We ran r2SCAN on Fe4Ni (space group R-3m) and found that its density of electronic states g(E) within roughly 0.2 eV on either side of the Fermi level is 0.631 states/eV per atom, its spin polarization near the Fermi level is -58.68 % and its largest local spin magnetic moment μ_spin is 2.900 μ_B.

We ran LDA on cubic KTaO3 and found that its atomic volume is 12 Å^3/atom. In experiments on it, the volume is 12.69 Å³/atom (298 K, diffraction).

When NiCuIn (space group P3m1) is calculated with LAK (remark: doubtful: it includes the strain energy of another functional's geometry), the ΔE_f is 0.1 eV atom⁻¹.

We ran EAM (force field) on Fe2PtNi (space group Pmmm) and found that its atomic volume is 12 Å^3/atom.